2H-AlCuO<sub>2</sub> [P6<sub>3</sub>/mmc], biaxially strained by +1.2% in the (0001) plane / DFT (PBEsol) / ΔE vs. the undeformed cell: 2.734 meV per atom / average of the two in-plane principal stresses (tension taken as positive): 3.943 GPa
2H-WTe<sub>2</sub> / rev-vdW-DF2 / calculated lowest direct band-gap energy E<sub>dir</sub>: 0.976 eV
TiO2 [P3221] / DFT (PBE) / volume per atom: 20 Å³ per atom [experiment: TiO2 (P42/mnm): volume = 10.40 Å³/atom (diffraction)]
rock-salt GaAs [Fm-3m] / DFT (PBEsol) / K<sub>0</sub>: 86 GPa [experiment: GaAs (F-43m): bulk modulus = 74.7 GPa]
tetragonal Mg<sub>4</sub>S<sub>2</sub>TeSe [P-4m2] / PET-OMat-S (machine-learned potential) / frequency of the lowest Γ-point optical mode (negative values denote imaginary frequencies): 32.08 cm⁻¹
orthorhombic PbTiBa<sub>2</sub>O<sub>6</sub> [Amm2] / PW91 / conduction-band effective mass: 0.56 mₑ
vacancy-ordered double perovskite PtRb<sub>2</sub>Br<sub>6</sub> / MACE-MPA-0 (machine-learned potential) / VRH shear modulus G: 6.34 GPa / Young's modulus E in the Hill approximation: 16.14 GPa / elastic stiffness constant C<sub>11</sub>: 23.60 GPa / elastic stiffness constant C<sub>12</sub>: 5.92 GPa / elastic stiffness constant C<sub>44</sub>: 5.06 GPa / isotropic Poisson ratio (VRH): 0.272
cubic ordered Si<sub>0.5</sub>Sn<sub>0.5</sub> [F-43m] / DFT (PBE) / volume per atom: 28 Å³ per atom
rhombohedral Cu<sub>3</sub>Cd<sub>2</sub>S<sub>3</sub>Se<sub>2</sub> [R3m] / MACE-MPA-0 (machine-learned potential) / volume per atom: 22 Å³ per atom
Sn<sub>3</sub>GeSSe<sub>2</sub>Te, freestanding sheet, lattice parameters set to Pb<sub>3</sub>GeSSe<sub>2</sub>Te values / PBE+rVV10L (remark: doubtful) / EA: 3.6 eV
rhombohedral Ni<sub>2</sub>CoCu [R-3m] / DFT (PBEsol) / Drude plasma energy ħω_p along the c axis: 5.830 eV / ⟨ρλ⟩ (orientational average): 5.809 10⁻¹⁶ Ω m² / in-plane ρ<sub>0</sub> × λ (⊥ c): 5.029 10⁻¹⁶ Ω m² / (ρλ)_c: 8.421 10⁻¹⁶ Ω m²
hexagonal ordered Ge<sub>1.5</sub>Sn<sub>1.5</sub>N<sub>4</sub> [P-6] / GLLB-SC (remark: doubtful) / hole effective mass (harmonic mean over directions): 1.770 mₑ
trigonal ordered Cd<sub>0.5</sub>Hg<sub>0.5</sub>S [P3m1], under uniaxial strain of +2% in the [0001] direction / DFT (PBEsol) (remark: without LO-TO splitting) / ω<sub>max</sub>(Γ): 287 cm⁻¹
tetragonal Ta<sub>2</sub>LaKO<sub>6</sub> [P4/mmm] / SevenNet-l3i5 (machine-learned potential) / volume per atom: 13 Å³ per atom
rhombohedral ordered Sn<sub>0.3</sub>Si<sub>0.7</sub> [R3m], biaxially strained by -0.8% in the (0001) plane / DFT-LDA / volume per atom: 23 Å³ per atom
tetragonal OsTaBa<sub>2</sub>O<sub>6</sub> [P4/mmm] / rSCAN (remark: doubtful) / volume per atom: 13 Å³ per atom